Simulation summary

Calculations on InGaN2 in P-4m2 (+3% uniaxial strain along [110]) with PBE+D4 yield an atomic volume of 13.5 A^3/atom.

With SevenNet-0 (machine-learned potential), we obtain for molybdenum mononitride (MoN) in #194 (ε_[11-20] = -0.8%, uniaxial) an atomic volume of 10.2 A^3/atom. In the lab, unstrained MoN (P63mc) shows a volume of 10.01 Å³/atom (diffraction).